Relaxed structures from a DFT study of Re on Pb's site in PbZrO3 (Pbam)

They can include metastable forms and reference structures, such as a clean host or a free molecule. Learned potentials proposed many of the starting structures, and made any amorphous part.

A periodic cell (O48Pb15ReZr16, charge -1, net moment 2 μB), relaxed in HSE06 with forces of up to 0.14 eV/Å left:
80
Lattice="-5.9157 0 8.2202 5.9157 0 8.2202 0 11.8259 0" pbc="T T T"
O 0.031 2.928 1.712
O -0.247 9.019 1.886
Zr 1.381 4.42 2.078
O 0.024 5.947 2.118
Zr -1.431 7.352 2.064
Zr -1.468 1.44 2.159
O -0.037 11.786 2.239
Pb -1.119 10.318 4.012
O -1.683 1.748 4.124
O 1.647 4.31 4.073
Pb -1.868 4.379 4.132
Pb 1.841 7.396 4.092
O -1.647 7.749 4.108
O 1.266 9.968 4.102
O 0.082 0.09 5.792
O -2.913 5.874 5.806
O 2.989 5.917 5.825
Re 1.591 1.499 5.882
O 2.983 11.733 5.86
O 0.047 6.02 6.048
Zr 4.358 1.448 6.139
O 0.086 2.91 6.143
Zr 1.401 4.507 6.135
Zr 1.486 10.326 6.149
O -2.903 11.759 6.143
Zr -1.542 1.46 6.163
O 3.005 3.053 6.198
Zr -1.428 7.401 6.17
Zr -4.375 10.357 6.186
O -3.202 8.683 6.349
O 2.712 8.699 6.35
O -0.248 9.071 6.367
O -2.84 3.035 6.479
O -1.146 1.194 8.248
O 4.606 1.204 8.185
Pb -4.812 1.586 8.207
O 1.736 4.723 8.207
O -4.162 4.788 8.216
O 4.129 7.116 8.22
O -1.773 7.161 8.217
Pb 1.773 7.419 8.2
O -4.719 10.549 8.236
O 1.199 10.627 8.227
Pb -1.842 4.328 8.266
Pb -4.149 7.469 8.272
Pb 4.759 10.337 8.323
Pb -1.215 10.362 8.278
Pb 4.118 4.32 8.371
Pb 1.344 1.341 8.676
O -2.895 3.017 9.975
O 3.081 3.058 10.03
O -3.189 8.71 10.099
O 2.725 8.675 10.078
O -0.232 9.061 10.098
O 0.013 2.993 10.152
Zr -1.583 1.479 10.292
Zr 1.377 4.461 10.284
Zr -1.413 7.382 10.269
Zr 1.55 10.312 10.307
Zr -4.363 10.411 10.313
O -2.853 11.718 10.346
O 0.088 6.028 10.409
O 3.026 11.714 10.363
O -2.88 5.862 10.537
O 3.019 5.848 10.613
O 0.016 0.005 10.658
O -1.293 1.799 12.317
O 1.652 4.111 12.346
Pb -1.867 4.477 12.331
O -1.645 7.705 12.324
O 1.347 10.007 12.343
Pb -1.117 10.341 12.316
Pb 1.125 1.476 12.358
Pb 1.827 7.389 12.375
O 0.051 0.035 14.055
O 0.04 5.971 14.233
Zr 1.402 4.473 14.403
Zr -1.409 7.397 14.391
O 0.122 2.885 14.627
O -0.218 9.029 14.574

A periodic cell (O48Pb15ReZr16, charge -2, net moment 1 μB), relaxed in HSE06 with forces of up to 0.26 eV/Å left:
80
Lattice="-5.9157 0 8.2202 5.9157 0 8.2202 0 11.8259 0" pbc="T T T"
O -0.064 8.841 1.798
O 0.319 2.631 1.928
Zr 1.42 4.413 2.081
Zr -1.398 7.391 2.06
O -0.212 11.56 2.134
O -0.116 5.786 2.271
O -1.413 1.316 4.099
Re 0.215 2.642 4.109
O 1.748 4.001 4.112
Pb -1.591 4.593 4.118
Pb 1.895 7.42 4.086
O -1.727 7.682 4.106
O 1.264 10.128 4.106
Pb -1.119 10.554 4.104
O 2.867 5.927 5.801
O -0.128 5.778 5.947
O 2.935 0.027 6.09
Zr 4.343 1.461 6.144
Zr 1.422 4.424 6.141
O -3.228 6.159 6.057
Zr 1.579 10.368 6.143
O -0.221 11.561 6.076
O -3.062 0.122 6.2
Zr -1.468 1.53 6.162
Zr -1.401 7.398 6.154
Zr -4.355 10.387 6.167
O 0.33 2.636 6.292
O -2.742 3.144 6.343
O 2.846 8.777 6.317
O 3.223 3.15 6.384
O -0.06 8.839 6.412
O -2.972 8.904 6.461
Pb -1.174 10.406 7.964
Pb -4.642 1.469 8.109
Pb -4.115 7.453 8.064
O 4.757 1.236 8.174
Pb 4.13 4.411 8.153
O 1.719 4.667 8.179
O -1.747 7.07 8.218
O 4.168 7.059 8.214
O -4.702 10.646 8.215
O 1.206 10.64 8.214
O -1.165 1.234 8.251
Pb 1.26 1.465 8.317
Pb -1.793 4.402 8.289
O -4.214 4.66 8.256
Pb 1.808 7.444 8.362
Pb 4.746 10.401 8.471
O -2.716 3.132 10.035
O 2.933 8.889 9.971
O 0.242 2.764 10.081
O 3.167 3.133 10.092
O -3.081 8.768 10.136
O -0.026 8.861 10.14
O 2.875 0.1 10.214
Zr -1.41 7.407 10.248
Zr -1.565 1.471 10.288
Zr 4.441 1.523 10.257
Zr 1.416 4.45 10.282
O -0.164 5.769 10.325
Zr -4.334 10.374 10.288
Zr 1.565 10.386 10.258
O -2.958 0.011 10.354
O 2.703 6.146 10.38
O -3.044 5.922 10.628
O -0.033 11.784 10.654
O -1.278 1.836 12.326
O 1.406 4.23 12.328
Pb 1.816 7.363 12.319
O -1.623 7.601 12.327
O 1.422 10.059 12.323
Pb -1.046 10.357 12.294
Pb 1.111 1.558 12.353
Pb -1.684 4.514 12.355
O -0.042 11.778 13.988
O -0.187 5.749 14.323
Zr 1.415 4.458 14.376
Zr -1.413 7.418 14.401
O 0.264 2.744 14.548
O -0.001 8.838 14.531

A periodic cell (O48Pb15ReZr16, charge -3), relaxed in HSE06 with forces of up to 0.27 eV/Å left:
80
Lattice="-5.9157 0 8.2202 5.9157 0 8.2202 0 11.8259 0" pbc="T T T"
O -0.077 8.859 1.795
O 0.338 2.618 1.943
Zr -1.473 1.55 2.076
Zr 1.401 4.421 2.129
Zr -1.397 7.394 2.062
O -0.208 11.561 2.11
O -0.06 5.856 2.202
O -1.366 1.175 4.105
Re 0.202 2.663 4.106
O 1.87 3.967 4.107
Pb -1.548 4.531 4.114
Pb 1.917 7.432 4.086
O -1.735 7.685 4.106
O 1.267 10.154 4.107
Pb -1.129 10.582 4.104
O 2.893 5.918 5.796
O -0.075 5.848 6.018
O 2.928 0.029 6.111
Zr -1.474 1.547 6.133
Zr 1.396 4.427 6.084
O -3.234 6.169 6.082
Zr -1.4 7.4 6.15
Zr 1.572 10.365 6.148
O -0.22 11.554 6.105
O -3.063 0.117 6.19
Zr 4.341 1.456 6.157
Zr -4.356 10.382 6.171
O 0.342 2.615 6.272
O 2.834 8.77 6.285
O -2.782 3.117 6.384
O 3.22 3.135 6.394
O -0.07 8.853 6.42
O -2.977 8.91 6.454
Pb -1.18 10.413 7.947
Pb -4.646 1.482 8.119
Pb 4.094 4.405 8.13
Pb -4.128 7.413 8.062
O -1.163 1.25 8.242
O 4.76 1.256 8.186
O 1.713 4.66 8.161
O -1.765 7.099 8.221
O 4.152 7.087 8.211
O -4.699 10.644 8.211
O 1.211 10.635 8.22
Pb 1.257 1.479 8.308
Pb -1.822 4.396 8.305
O -4.214 4.658 8.268
Pb 1.797 7.402 8.356
Pb 4.738 10.421 8.496
O -2.716 3.12 10.02
O 2.924 8.889 9.98
O 0.225 2.776 10.082
O 3.124 3.106 10.052
O 2.883 0.091 10.227
Zr -1.411 7.403 10.244
O -3.094 8.763 10.171
O -0.044 8.88 10.156
O -2.962 0.012 10.338
Zr -1.567 1.467 10.277
Zr 1.416 4.447 10.274
O -0.14 5.793 10.287
Zr -4.341 10.373 10.285
Zr 1.57 10.384 10.256
O 2.702 6.149 10.351
O -3.016 5.916 10.635
O -0.028 11.798 10.656
O -1.29 1.832 12.327
O 1.387 4.253 12.327
Pb 1.833 7.333 12.314
O -1.608 7.615 12.327
O 1.408 10.062 12.324
Pb -1.03 10.331 12.285
Pb 1.085 1.541 12.357
Pb -1.697 4.48 12.355
O -0.04 11.79 13.987
Zr 1.415 4.456 14.38
O -0.165 5.769 14.363
Zr -1.413 7.413 14.403
O 0.25 2.755 14.544
O -0.012 8.847 14.521

A periodic cell (O48Pb15ReZr16, charge +1), relaxed in HSE06:
80
Lattice="-5.9157 0 8.2202 5.9157 0 8.2202 0 11.8259 0" pbc="T T T"
O -0.057 8.789 1.727
Zr 1.455 4.368 2.105
Zr -1.395 7.321 2.051
O -0.222 11.535 2.135
O -0.114 5.704 2.257
O 0.195 2.589 2.476
O -1.536 1.409 4.045
Pb -1.796 4.523 4.092
Pb 1.818 7.465 4.091
O -1.654 7.672 4.093
O 1.312 10.027 4.079
Pb -1.104 10.483 4.121
O 1.486 3.769 4.228
Re 0.348 2.145 4.411
O 0.248 0.366 5.505
O 2.94 5.906 5.697
O -2.991 5.932 5.849
O 0.007 5.934 5.996
Zr 4.355 1.512 6.123
Zr -4.326 10.343 6.134
Zr 1.591 10.435 6.107
O 3.112 11.745 6.101
Zr -1.525 1.524 6.182
Zr 1.487 4.556 6.216
Zr -1.389 7.431 6.165
O -2.865 11.763 6.195
O 0.237 2.853 6.31
O -2.773 3.099 6.346
O 2.747 8.761 6.332
O -0.242 9.131 6.304
O 3.203 3.146 6.418
O -3.13 8.705 6.388
Pb -4.67 1.349 7.914
O 1.114 10.716 8.134
O -1.124 1.146 8.212
O 4.82 1.404 8.193
Pb 4.167 4.33 8.242
O 1.77 4.736 8.226
O -1.766 7.042 8.221
O 4.144 7.05 8.18
Pb -4.154 7.531 8.229
Pb -1.24 10.338 8.25
O -4.673 10.581 8.187
Pb 1.233 1.45 8.319
Pb -1.816 4.408 8.252
O -4.264 4.586 8.273
Pb 1.822 7.539 8.27
Pb 4.775 10.246 8.357
O -2.756 3.083 10.029
O -3.131 8.703 10.036
O 2.878 8.828 9.954
O -0.09 8.878 10.002
O 0.233 2.751 10.096
O 3.187 3.112 10.076
O 2.811 0.08 10.162
Zr 4.337 1.391 10.185
Zr 1.502 10.353 10.249
Zr -1.58 1.439 10.276
Zr 1.404 4.448 10.28
Zr -1.414 7.394 10.265
Zr -4.37 10.386 10.277
O -2.942 11.777 10.295
O -0.154 5.772 10.44
O 2.849 5.983 10.575
O -0.067 11.734 10.573
O -3.063 5.809 10.717
Pb 1.13 1.583 12.29
O -1.285 1.732 12.309
O 1.572 4.134 12.319
Pb -1.627 4.538 12.338
O -1.668 7.714 12.3
O 1.396 10.067 12.295
Pb 1.852 7.376 12.383
Pb -1.097 10.434 12.425
O 0.1 0.043 14.123
O -0.078 5.859 14.166
Zr 1.41 4.469 14.386
Zr -1.415 7.41 14.362
O 0.244 2.79 14.454
O -0.139 8.959 14.52

A periodic cell (O48Pb15ReZr16, charge +5), relaxed in DD-RSH-CAM with forces of up to 0.21 eV/Å left:
80
Lattice="-5.9157 0 8.2202 5.9157 0 8.2202 0 11.8259 0" pbc="T T T"
Zr -1.373 7.348 2.043
O -0.246 9.079 2.036
O -0.041 5.852 2.422
O 0.191 0.5 2.727
O 0.368 3.058 2.857
O 2.234 1.53 4.127
Re 0.567 1.636 4.111
O -1.517 1.767 4.103
Pb -1.337 4.554 4.109
Pb 1.785 7.456 4.109
O -1.705 7.736 4.105
Pb -1.131 10.028 4.105
O 1.355 10.086 4.104
O 0.341 3.038 5.396
O 0.184 0.486 5.485
O -0.042 5.851 5.785
O -3.043 6.045 5.891
O 2.842 6.001 5.885
Zr 4.263 1.458 6.11
Zr -4.363 4.489 6.133
Zr 1.604 10.347 6.146
Zr -1.779 1.478 6.175
Zr -1.375 7.347 6.167
O -0.248 9.079 6.172
Zr -4.439 10.348 6.172
O -2.985 11.807 6.217
O -2.966 3.023 6.27
O 3.136 3.18 6.325
Zr 1.562 4.545 6.315
O -3.168 8.798 6.344
O 3.077 11.711 6.255
O 2.76 8.778 6.378
Pb -4.817 1.418 7.893
Pb 4.612 4.232 7.854
O -1.204 1.547 8.126
Pb -4.048 7.555 8.132
O -4.547 4.635 8.223
O 1.372 4.644 8.208
O -1.687 7.331 8.201
O 4.227 7.332 8.229
Pb 4.655 10.153 8.154
O 1.087 10.543 8.166
O 4.716 1.552 8.308
Pb 1.868 7.553 8.297
Pb -1.259 10.153 8.27
O -4.829 10.546 8.261
Pb 1.097 1.413 8.534
Pb -1.301 4.236 8.581
O -3.152 8.782 10.047
O 0.011 3.021 10.051
O -2.776 3.183 10.112
Zr -4.349 4.551 10.118
O 2.747 8.796 10.09
O 2.952 3.022 10.157
O -0.263 9.068 10.198
O -2.844 11.718 10.183
O 2.929 11.803 10.208
O 0.112 0.253 10.297
Zr -1.65 1.457 10.317
Zr 4.132 1.472 10.257
Zr 1.554 4.488 10.299
O -0.173 5.812 10.343
Zr -1.441 7.346 10.281
Zr -4.31 10.346 10.281
Zr 1.474 10.344 10.257
O -3.073 6.006 10.543
O 2.874 6.044 10.541
Pb 1.104 1.36 12.326
O -1.138 1.739 12.325
Pb -1.14 4.342 12.327
O 1.218 4.287 12.325
Pb 1.885 7.369 12.323
O -1.685 7.75 12.325
Pb -1.198 10.101 12.327
O 1.221 10.35 12.325
O -0.17 5.815 14.306
O 0.112 0.256 14.353
Zr -1.442 7.343 14.369
O -0.264 9.069 14.451
O 0.006 3.023 14.596

A periodic cell (O48Pb15ReZr16, charge +4, net moment 1 μB), relaxed in DD-RSH-CAM with forces of up to 0.20 eV/Å left:
80
Lattice="-5.9157 0 8.2202 5.9157 0 8.2202 0 11.8259 0" pbc="T T T"
Zr -1.382 7.36 2.051
O -0.241 9.07 2.05
O -0.05 5.854 2.394
O 0.155 0.397 2.64
O 0.346 3.025 2.787
O 2.234 1.434 4.143
Re 0.585 1.623 4.112
O -1.483 1.72 4.106
Pb -1.33 4.494 4.103
Pb 1.767 7.528 4.111
O -1.722 7.733 4.106
Pb -1.137 10.097 4.107
O 1.388 10.073 4.104
O 0.324 3.015 5.449
O 0.146 0.38 5.576
O -0.049 5.856 5.813
O -3.048 6.041 5.883
O 2.839 6.004 5.905
Zr 4.259 1.462 6.101
Zr -4.334 4.476 6.136
Zr 1.55 10.42 6.141
Zr -1.71 1.445 6.185
O -2.922 3.024 6.228
Zr -1.385 7.357 6.159
O -0.245 9.071 6.16
Zr -4.435 10.361 6.168
O -2.973 11.806 6.225
O 3.144 3.189 6.304
Zr 1.541 4.539 6.312
O 3.098 11.698 6.297
O -3.176 8.804 6.363
O 2.737 8.808 6.379
Pb 4.62 4.247 7.83
Pb -4.813 1.423 7.889
Pb 4.622 10.166 8.109
O -1.203 1.553 8.157
O -4.55 4.594 8.219
O 1.372 4.604 8.212
O -1.691 7.344 8.206
O 4.222 7.344 8.224
Pb -4.063 7.608 8.178
O -4.835 10.537 8.25
O 1.084 10.53 8.179
O 4.711 1.558 8.274
Pb 1.852 7.609 8.253
Pb -1.288 10.161 8.313
Pb 1.106 1.418 8.537
Pb -1.289 4.255 8.606
O -3.173 8.815 10.044
O 0.027 3.016 10.065
O -2.764 3.192 10.132
Zr -4.371 4.541 10.119
O 2.741 8.802 10.071
O -2.825 11.71 10.148
Zr 4.206 1.441 10.247
O 3.004 3.029 10.204
O -0.274 9.077 10.215
O 2.945 11.804 10.203
O 0.121 0.256 10.306
Zr -1.649 1.462 10.319
Zr 1.585 4.474 10.296
O -0.18 5.814 10.346
Zr -1.458 7.35 10.277
Zr -4.365 10.419 10.287
Zr 1.481 10.359 10.264
O -3.076 6.009 10.52
O 2.869 6.041 10.551
Pb 1.125 1.392 12.327
O -1.129 1.753 12.322
O 1.225 4.285 12.325
Pb -1.129 4.361 12.327
Pb 1.89 7.363 12.324
O -1.708 7.76 12.325
Pb -1.207 10.102 12.324
O 1.235 10.338 12.325
O 0.118 0.259 14.341
O -0.178 5.817 14.301
Zr -1.458 7.348 14.374
O -0.277 9.079 14.435
O 0.018 3.018 14.579

A periodic cell (O48Pb15ReZr16, charge +3, net moment 2 μB), relaxed in DD-RSH-CAM with forces of up to 0.10 eV/Å left:
80
Lattice="-5.9157 0 8.2202 5.9157 0 8.2202 0 11.8259 0" pbc="T T T"
Zr 1.436 4.414 2.037
Zr -1.373 7.343 2.039
O -0.27 9.111 1.979
O 0.072 5.938 2.248
O 0.034 2.913 2.325
O 0.279 0.453 2.752
O -1.471 1.814 4.107
Re 0.451 1.903 4.106
O 1.63 3.429 4.106
Pb -1.858 4.559 4.104
Pb 1.768 7.43 4.108
O -1.653 7.678 4.108
O 1.34 9.996 4.106
Pb -1.081 10.143 4.104
O 0.284 0.454 5.462
O 2.957 5.791 5.676
O 0.034 2.915 5.885
O -2.911 5.878 5.905
O 0.077 5.936 5.962
Zr 4.333 1.439 6.135
Zr 1.599 10.406 6.109
O 3.139 11.665 6.121
Zr -1.585 1.458 6.248
Zr 1.445 4.409 6.174
Zr -1.362 7.339 6.177
O -0.272 9.11 6.238
Zr -4.345 10.384 6.166
O -2.845 11.736 6.173
O -3.195 8.686 6.304
O 2.716 8.72 6.323
O -2.863 2.99 6.442
O 3.13 3.038 6.452
Pb -4.736 1.441 7.874
Pb 4.745 10.178 8.137
O -1.14 1.364 8.198
O 4.776 1.352 8.238
Pb -1.861 4.238 8.226
Pb 4.051 4.236 8.212
O 1.68 4.635 8.171
O -1.753 7.241 8.235
O 4.168 7.25 8.196
Pb -4.097 7.569 8.187
Pb 1.817 7.582 8.248
O 1.18 10.506 8.165
O -4.232 4.635 8.263
Pb -1.164 10.184 8.3
O -4.734 10.491 8.264
Pb 1.185 1.438 8.562
O 3.055 2.989 9.992
O -2.772 3.052 9.998
O -3.196 8.716 10.111
O 2.736 8.702 10.109
Zr 4.328 1.451 10.188
O 0.179 2.861 10.192
O -0.226 9.007 10.156
O 0.17 0.136 10.331
Zr -1.585 1.433 10.298
Zr 1.397 4.506 10.274
Zr -1.433 7.359 10.295
Zr -4.314 10.4 10.324
Zr 1.564 10.373 10.277
O -2.789 11.674 10.298
O 3.062 11.738 10.267
O -0.061 5.892 10.464
O 3.005 5.875 10.519
O -2.969 5.793 10.762
O -1.275 1.631 12.327
Pb 1.078 1.642 12.31
O 1.658 4.161 12.327
Pb -1.668 4.494 12.294
O -1.667 7.761 12.327
O 1.32 10.113 12.329
Pb 1.875 7.523 12.363
Pb -1.121 10.154 12.37
O -0.032 5.913 14.198
O 0.167 0.126 14.32
Zr 1.397 4.497 14.378
Zr -1.439 7.339 14.359
O 0.172 2.861 14.479
O -0.244 9.018 14.473

A periodic cell (O48Pb15ReZr16, charge +2, net moment 3 μB), relaxed in DD-RSH-CAM with forces of up to 0.21 eV/Å left:
80
Lattice="-5.9157 0 8.2202 5.9157 0 8.2202 0 11.8259 0" pbc="T T T"
O 0.406 2.552 1.942
O -0.148 9.015 1.908
Zr -1.389 7.349 2.043
Zr 1.452 4.434 2.065
Zr 1.494 10.351 2.123
O -0.065 5.786 2.217
O -0.087 0.03 2.57
Re 0.774 1.491 3.593
O -1.109 1.963 4.026
Pb -1.82 4.468 4.011
O 1.429 3.515 4.122
O -1.653 7.677 4.106
O 1.338 9.945 4.12
Pb -1.154 10.173 4.202
Pb 1.826 7.461 4.263
O 0.389 0.378 5.407
O 2.965 5.83 5.814
O -2.93 5.905 5.925
O 0.064 5.911 5.956
O -2.702 11.746 6.005
Zr -1.421 1.525 6.138
Zr 4.377 1.475 6.145
Zr 1.438 4.343 6.09
Zr 1.603 10.481 6.101
O 3.201 11.663 6.109
Zr -1.357 7.31 6.17
Zr -4.26 10.491 6.161
O -2.765 3.013 6.264
O -3.192 8.713 6.286
O 2.729 8.737 6.316
O -0.28 9.106 6.257
O 3.095 3.002 6.446
O 0.04 2.971 6.66
Pb -4.708 1.639 8.044
Pb -1.741 4.267 8.142
Pb 4.039 4.355 8.127
Pb 4.789 10.196 8.084
O 1.155 10.561 8.144
O -1.292 1.228 8.232
O 4.764 1.316 8.226
O 1.739 4.621 8.206
O -1.749 7.231 8.216
O 4.182 7.221 8.208
Pb -4.069 7.646 8.158
Pb 1.836 7.622 8.241
O -4.633 10.55 8.243
Pb 1.1 1.667 8.326
O -4.242 4.445 8.256
Pb -1.129 10.187 8.27
O 2.801 8.813 10.046
O 0.205 2.813 10.146
O 3.182 3.128 10.111
O -2.607 3.211 10.144
O -3.081 8.862 10.08
O -0.118 8.899 10.056
Zr 4.254 1.442 10.169
Zr 1.415 4.544 10.248
O 2.853 0.074 10.327
Zr -1.64 1.413 10.33
Zr -1.44 7.403 10.294
Zr 1.497 10.391 10.269
O -0.158 5.804 10.421
O 2.928 5.957 10.533
O -0.178 11.731 10.466
O -3.046 5.868 10.705
O -3.442 0.461 10.805
Pb -1.65 4.436 12.065
Pb 1.096 1.704 12.279
O -1.242 1.759 12.334
O 1.604 4.159 12.315
O -1.647 7.697 12.335
O 1.347 10.089 12.329
Pb 1.87 7.532 12.447
Pb -1.06 10.287 12.529
O 0.112 0.029 14.177
O 0.045 5.948 14.281
Zr 1.433 4.494 14.376
Zr -1.418 7.308 14.364
O 0.197 2.837 14.502
O -0.216 9.017 14.517

A periodic cell (O48Pb15ReZr16, charge +1, net moment 2 μB), relaxed in DD-RSH-CAM with forces of up to 0.14 eV/Å left:
80
Lattice="-5.9157 0 8.2202 5.9157 0 8.2202 0 11.8259 0" pbc="T T T"
O 0.376 2.621 1.884
O -0.147 8.984 1.871
Zr 1.427 4.463 2.078
Zr -1.403 7.371 2.056
Zr 1.495 10.354 2.124
O -0.08 5.815 2.202
O -0.115 11.767 2.524
Re 0.644 1.502 3.541
Pb -1.839 4.465 4.024
O -1.231 1.984 4.099
O 1.373 3.645 4.101
O -1.665 7.679 4.116
O 1.339 9.943 4.124
Pb 1.813 7.47 4.281
Pb -1.165 10.246 4.256
O 0.244 0.27 5.463
O 2.953 5.844 5.818
O -2.944 5.917 5.929
O 0.051 5.926 5.984
O -2.746 11.746 6.031
Zr 4.352 1.476 6.146
Zr 1.419 4.348 6.072
Zr 1.571 10.489 6.108
O 3.156 11.677 6.108
Zr -1.445 1.517 6.166
Zr -1.373 7.316 6.174
Zr -4.295 10.482 6.173
O -2.799 3.024 6.335
O -3.212 8.714 6.296
O 2.697 8.727 6.317
O -0.294 9.109 6.277
O 3.07 3.009 6.44
O 0.038 2.958 6.649
Pb -4.736 1.63 8.032
Pb 4.02 4.334 8.141
Pb 4.782 10.204 8.13
O 4.736 1.306 8.226
Pb -1.778 4.277 8.151
O 1.724 4.625 8.216
O -1.754 7.236 8.224
O 4.158 7.225 8.211
Pb -4.085 7.629 8.181
Pb 1.825 7.629 8.248
O -4.664 10.534 8.239
O 1.154 10.563 8.163
O -1.289 1.234 8.256
Pb 1.1 1.684 8.342
O -4.229 4.515 8.255
Pb -1.13 10.181 8.287
O 2.802 8.832 10.044
O 3.186 3.148 10.112
O -3.092 8.839 10.072
O -0.134 8.917 10.072
Zr 4.323 1.461 10.225
O 0.223 2.819 10.167
O -2.621 3.211 10.16
Zr -1.675 1.396 10.328
Zr 1.414 4.554 10.251
Zr -1.45 7.408 10.305
Zr 1.515 10.417 10.28
O 2.857 0.097 10.361
O -0.162 5.814 10.445
O 2.906 5.975 10.541
O -0.137 11.773 10.493
O -3.393 0.364 10.673
O -3.038 5.883 10.699
Pb -1.67 4.427 12.059
Pb 1.076 1.674 12.212
O -1.265 1.76 12.335
O 1.618 4.16 12.325
O -1.663 7.716 12.344
O 1.333 10.093 12.337
Pb 1.866 7.524 12.46
Pb -1.073 10.274 12.534
O 0.084 0.035 14.182
O 0.04 5.964 14.278
Zr 1.416 4.489 14.383
Zr -1.435 7.308 14.375
O 0.156 2.866 14.543
O -0.246 9.028 14.514

A periodic cell (O48Pb15ReZr16, net moment 3 μB), relaxed in DD-RSH-CAM:
80
Lattice="-5.9157 0 8.2202 5.9157 0 8.2202 0 11.8259 0" pbc="T T T"
O -0.046 11.74 1.636
Zr -1.407 7.297 2.018
O 0.281 2.756 2.111
O -0.016 5.844 2.087
O -0.239 8.98 2.085
O -1.123 1.264 4.1
Re 0.405 2.579 4.108
O 1.682 4.123 4.097
Pb -1.78 4.455 4.148
Pb 1.876 7.489 4.114
O -1.663 7.594 4.103
Pb -1.142 9.973 4.11
O 1.209 10.279 4.102
O 2.902 5.959 5.903
O -3.034 5.967 6.027
Zr 4.337 1.442 6.125
O 0.282 2.737 6.105
O -2.666 3.088 6.075
O -0.046 5.801 6.075
O -0.234 8.964 6.137
Zr -4.399 10.391 6.138
Zr 1.557 10.432 6.127
Zr -1.52 1.357 6.175
O 3.242 3.149 6.239
Zr 1.524 4.503 6.212
Zr -1.408 7.276 6.181
O -3.164 8.751 6.165
O 2.737 8.754 6.156
O 2.971 11.822 6.224
O -2.99 0.014 6.267
O -0.06 11.727 6.549
Pb -4.81 1.466 8.055
Pb -4.103 7.717 8.14
Pb -1.087 10.255 8.103
O -1.339 1.751 8.21
O 4.593 1.75 8.216
Pb -1.769 4.089 8.157
Pb 4.138 4.085 8.247
O -4.16 4.346 8.206
O 1.726 4.356 8.223
O -1.719 7.413 8.216
O 4.188 7.447 8.212
Pb 1.823 7.728 8.239
O -4.605 10.034 8.206
O 1.315 10.049 8.216
Pb 4.82 10.285 8.281
Pb 1.107 1.508 8.362
O 0 0.016 9.957
O 2.936 0.011 10.161
Zr 4.394 1.364 10.247
O 0.263 2.781 10.25
O -2.634 3.168 10.24
Zr -4.435 4.508 10.195
Zr -1.431 7.345 10.247
O -2.958 11.805 10.197
Zr -1.577 1.393 10.285
O 3.221 3.07 10.319
Zr 1.424 4.522 10.268
O -0.091 5.838 10.32
O -3.182 8.722 10.27
O 2.746 8.753 10.277
O -0.184 8.958 10.349
Zr -4.374 10.407 10.289
Zr 1.519 10.399 10.284
O 2.866 5.994 10.405
O -2.98 5.906 10.593
Pb -1.78 4.324 12.163
O -1.203 1.558 12.315
Pb 1.169 1.843 12.304
O 1.486 4.209 12.326
Pb 1.89 7.494 12.296
O -1.667 7.638 12.329
Pb -1.155 9.979 12.338
O 1.232 10.348 12.322
O -0.193 8.97 14.296
O 0.269 2.77 14.406
Zr 1.402 4.514 14.377
O -0.054 5.873 14.392
Zr -1.429 7.327 14.399
O -0.004 0.003 14.709

A periodic cell (O48Pb15ReZr16, charge -1, net moment 2 μB), relaxed in DD-RSH-CAM:
80
Lattice="-5.9157 0 8.2202 5.9157 0 8.2202 0 11.8259 0" pbc="T T T"
O 0.054 2.924 1.865
O -0.037 5.912 1.925
O -0.056 11.792 1.877
O -0.239 9.012 1.992
Zr 1.394 4.479 2.085
Zr -1.454 7.334 2.085
Zr -1.465 1.418 2.17
O -1.632 1.694 4.122
O 1.687 4.651 4.07
O -1.636 7.614 4.102
O 1.194 10.156 4.086
Pb -1.155 10.007 4.18
Pb -1.783 4.126 4.32
Pb 1.844 7.255 4.301
Re 1.598 1.512 5.861
O 3.023 3.051 5.911
O 2.955 11.743 5.935
O 0.091 2.914 5.971
O -3.02 5.986 6.025
O 0.09 0.111 6.06
O -0.028 5.902 6.119
O 2.863 6.02 6.123
O -3.154 8.776 6.105
O -0.246 9.024 6.13
Zr 1.502 10.312 6.128
O -2.966 0.028 6.202
Zr -1.522 1.415 6.181
Zr 4.343 1.417 6.17
O -2.721 3.155 6.188
Zr 1.435 4.474 6.194
Zr -1.428 7.307 6.199
O 2.762 8.738 6.18
Zr -4.37 10.437 6.226
O 4.571 1.532 8.171
O -1.389 1.729 8.228
O -4.222 4.27 8.2
O 1.637 4.3 8.218
O 4.253 7.484 8.203
O -1.651 7.576 8.207
Pb 1.89 7.591 8.248
O -4.693 10.242 8.211
O 1.236 10.22 8.193
Pb -4.872 1.715 8.312
Pb -1.806 4.106 8.294
Pb -1.144 10.09 8.388
Pb -4.095 7.546 8.489
Pb 4.763 10.291 8.522
Pb 4.116 4.359 8.581
Pb 1.465 1.587 8.753
O 3.094 3.02 10.121
O 3.007 5.845 10.123
O -3.065 6.044 10.11
O -3.129 8.824 10.127
O 2.796 8.765 10.13
O -2.975 0.01 10.232
O -0.206 9.003 10.238
O -0.037 11.812 10.248
O 2.987 11.789 10.153
Zr -1.554 1.389 10.274
O 0.086 2.949 10.324
O -2.781 3.152 10.298
Zr 1.368 4.521 10.316
O -0.014 5.939 10.302
Zr -1.43 7.337 10.308
Zr -4.365 10.434 10.332
Zr 1.545 10.358 10.297
Pb -1.828 4.117 12.248
O -1.272 1.678 12.302
O 1.71 4.224 12.333
O -1.755 7.462 12.313
O 1.334 10.214 12.31
Pb 1.11 1.682 12.484
Pb -1.059 10.231 12.485
Pb 1.706 7.585 12.704
O -0.116 8.9 14.172
O -0.039 11.774 14.174
O 0.015 5.925 14.302
O 0.212 2.804 14.359
Zr 1.411 4.502 14.412
Zr -1.414 7.334 14.407
